At the r²SCAN level, SnBaCSe [#160] (external pressure of 2 GPa) (remark: doubtful) shows a density of states within about 0.2 eV of the Fermi level of 0.194 states/eV per atom.
At the WC level, B2 NiSi [Pm-3m] shows a density of states within about 0.2 eV of the Fermi level of 0.283 states/eV per atom.
According to GGA-PBE, SnAuCu [#139] has a density of states within about 0.2 eV of the Fermi level of 0.310 states/eV per atom.
At the WC level, AuLa [#63] (external pressure of 1 GPa) shows a density of states within about 0.2 eV of the Fermi level of 0.711 states/eV per atom and a mean Fermi velocity of 4.484 10⁵ m/s.
At the GGA-PBE level, Ni₅CoMn₄ [#123] shows a density of states within about 0.2 eV of the Fermi level of 0.906 states/eV per atom, a spin polarisation near the Fermi level of -67.13 % and a largest spin moment on one atom of 3.555 μB.
According to GGA-PBEsol, Cr₂Se₃ [#148] has a density of states within about 0.2 eV of the Fermi level of 0.135 states/eV per atom and a largest spin moment on one atom of 2.536 μB. Measurements on it find an ordered moment of 2.6 μB (for Cr, 6.5 K, quoted from the magnetic structure study of Adachi et al.).
At the r²SCAN level, Ti2CNb [R-3m] (at 2 GPa) shows a density of states within about 0.2 eV of the Fermi level of 0.935 states/eV per atom and a mean Fermi velocity of 2.955 10⁵ m/s.
According to rSCAN, ReTiGe [#189] has a density of states within about 0.2 eV of the Fermi level of 0.218 states/eV per atom.